Calculated properties

CdCeCsSe₃ (Cmcm, no. 63); GGA-PBE; lattice constant a 4.447 Å; lattice constant b 16.303 Å; lattice constant c 11.537 Å; vs expt.: a = 4.388, b = 15.758, c = 11.424 Å (153 K, diffraction, on the paper's own axes)
α-dibismuth trimolybdenum dodecaoxide; r2SCAN+D3 (remark: D3 may have made this false); lattice constant a 7.684 Å; lattice constant b 11.409 Å; lattice constant c 11.869 Å; cell angle β 114.92 degrees
mullite-type Fe₄Bi₂O₉; r2SCAN+rVV10 (remark: in its own antiferromagnetic order); magnetic moment 0.00 μB per atom
strontianite (strontium carbonate); GGA-PBE; lattice constant a 6.143 Å; lattice constant c 8.486 Å; vs expt.: a = 5.997, b = 5.09, c = 8.358 Å (diffraction, on the paper's own axes)
Heusler Co2TiSn (Fm-3m); RPBE; magnetic moment 0.50 μB per atom; vs expt.: saturation moment per atom 0.5 μB (L2_1 Heusler)
NdFeO3 (Pnma); r²SCAN; volume 11.9 Å³ per atom; vs expt.: volume 11.82 Å³/atom (293 K, diffraction)
V₂Ba₂Te₂O₁₁ (P2₁/m, no. 11); r2SCAN, corrected for spin-orbit coupling; formation energy -2.34 eV per atom
Ti2AlC MAX phase (P63/mmc); vdW-DF3-opt2; longitudinal speed of sound 8.56 km/s; transverse speed of sound 5.36 km/s; Debye temperature 733 K; vs expt.: longitudinal speed of sound 8500 m/s (211 MAX phase), transverse speed of sound 5400 m/s, or 5.4 km/s (211 MAX phase), Debye temperature 619 K (polycrystal, calorimetric, low-temperature heat capacity)